Computed values

trigonal Sb2 Sr1 Zn2 (space group No. 164) / HSE06 / theoretical VBM–CBM gap 0.38 eV; vs experiment: band gap = 0.27 eV (polycrystal, thermal gap from the Seebeck maximum)
trigonal I1 In1 Sr1 (space group No. 164) / r2SCAN+rVV10 / heat of formation -1.19 eV/atom
monoclinic As1 P1 Pd1 (space group No. 9) / r2SCAN+rVV10 / crystallographic density D_x 6.48 g cm⁻³ / E_hull (compound itself excluded from the hull) 38 meV atom⁻¹ / cohesive energy (E_coh) 4.07 eV/atom
monoclinic Al1 F5 Ge1 (space group No. 4) / r²SCAN / crystallographic density D_x 3.67 g cm⁻³ / E_hull (compound itself excluded from the hull) 75 meV atom⁻¹ / cohesive energy (E_coh) 4.77 eV/atom
monoclinic Bi2 Ga1 O8 Re1 (space group No. 6) / HSE06 / theoretical smallest direct gap 3.86 eV
hexagonal As2 Au3 Ca3 Pb1 (space group No. 189) / r²SCAN / crystallographic density D_x 8.75 g cm⁻³ / E_hull (compound itself excluded from the hull) 33 meV atom⁻¹ / cohesive energy (E_coh) 3.64 eV/atom / total density of states (TDOS) at E_F 0.17 per eV per atom
tetragonal Au1 Ca2 Pb1 (space group No. 123) / r²SCAN / heat of formation -0.75 eV/atom
orthorhombic sodium thiocyanate (space group No. 31) / r²SCAN (remark: without LO-TO splitting) / ω_max(Γ) 2085 cm^-1
cubic Mo1 Re2 Ti1 (space group No. 225) / r2SCAN, quasi-harmonic to first order / direction-averaged linear expansion coefficient α_L(300 K) computed with the r2SCAN functional 5.0 10⁻⁶/K / linear thermal expansivity α averaged from 300 K to 1000 K using the r2SCAN meta-GGA 5.3 10⁻⁶/K / r2SCAN Grüneisen parameter γ at 300 K 1.69
orthorhombic Cl1 Ge1 N1 (space group No. 29) / rev-vdW-DF2 / net spin moment 0.00 Bohr magnetons per atom
rock-salt yttrium monosulfide / anisotropic Eliashberg theory in PBEsol / anisotropic Eliashberg T_c 2.9 K; vs experiment: superconducting temperature = 1.9 K (NaCl type)
monoclinic F1 I2 K1 O5 (space group No. 8) / r2SCAN+rVV10 / crystallographic density D_x 3.92 g cm⁻³ / E_hull (compound itself excluded from the hull) 60 meV atom⁻¹ / cohesive energy (E_coh) 2.99 eV/atom
monoclinic Li1 O5 Si1 U1 (space group No. 9) / r²SCAN / crystallographic density D_x 5.29 g cm⁻³ / E_hull (compound itself excluded from the hull) 6 meV atom⁻¹ / cohesive energy (E_coh) 6.37 eV/atom
tetragonal P4 Si1 Sr2 (space group No. 122) / r²SCAN / maximum eigenvalue of the hole effective-mass tensor 2.675 m₀ / energy separation between the highest and second-highest valence bands at the VBM k-point 0.58 eV / N_v*K* (electrons) 5.0
cubic Al6 Li1 Zn1 (space group No. 225) / isotropic Eliashberg theory in PBEsol / superconducting transition temperature from isotropic Eliashberg theory 1.2 K
orthorhombic aluminum antimonate (space group No. 30) / HSE06 / heat of formation -2.11 eV/atom
monoclinic Br2 Ge2 I5 La6 (space group No. 12) / r2SCAN+rVV10 / heat of formation -1.61 eV/atom
tetragonal Ge1 Te1 Zr1 (space group No. 129) / rev-vdW-DF2 / heat of formation -0.83 eV/atom
trigonal Ca3 N1 Na1 (space group No. 156) / PBEsol / V/N 28.7 Å^3/atom
monoclinic I1 In1 Te1 (space group No. 14) / optB86b-vdW / net spin moment 0.00 Bohr magnetons per atom
Hf2SiAs3 (space group P-4m2) / r²SCAN / theoretical VBM–CBM gap 0.00 eV
rhombohedral Pt1 S1 Sn1 (space group No. 146) / r2SCAN+rVV10, averaged at 300 K / average hole effective mass 0.46 m₀
tetragonal Au1 Pt1 Sc2 (space group No. 123) / r²SCAN / width of the energy window where the principal components of Re ε differ in sign 0.00 eV / C* 30 / L* 70 / a* 11 / color coordinate b* 28 / smallest eigenvalue of the plasma frequency tensor 4.78 eV
tetragonal Au1 Ba1 Bi1 Tl2 (space group No. 107) / r²SCAN / net spin moment 0.00 Bohr magnetons per atom
orthorhombic H2 Li2 Na1 P1 (space group No. 26) / r2SCAN+rVV10 / crystallographic density D_x 1.51 g cm⁻³ / E_hull (compound itself excluded from the hull) 54 meV atom⁻¹ / cohesive energy (E_coh) 2.54 eV/atom
cubic Cu1 Li2 Pb1 (space group No. 216) / linear response in PBEsol / λ_e-ph 0.36
rhombohedral strontium metaantimonate (space group No. 155) / HSE06 / heat of formation -1.71 eV/atom
hexagonal B1 Pt2 Y1 (space group No. 180) / r²SCAN / flat-surface absorptance averaged over the solar spectrum 47 % / −ε′/ε″ (633 nm) 0.00 / reflectivity at 633 nm 51 % / luminous transmittance in daylight (10 nm film) 26 %
hexagonal bismuth phosphate (space group No. 152) / DD-r2SCANH with spin-orbit coupling / lowest direct band-to-band transition energy minus band gap in DD-r2SCANH 0.06 eV
alpha-chromia / r2SCAN+U+rVV10 / electron density-of-states effective mass 9.27 m₀ / closest approach in energy of the next band to the lowest conduction band in the vicinity of the CBM 0.10 eV / minimum directional electron effective mass 2.80 m₀ / heaviest principal electron mass 3.12 m₀ / interband spacing to the next-higher band at the electron band edge 0.47 eV / density of states effective mass of holes m_dh 18.01 m₀
cubic Rh4 Sn4 Sr3 (space group No. 217) / r²SCAN / V/N 24.2 Å^3/atom
orthorhombic Ba2 F1 I1 O1 (space group No. 67) / HSE06 / theoretical smallest direct gap 4.73 eV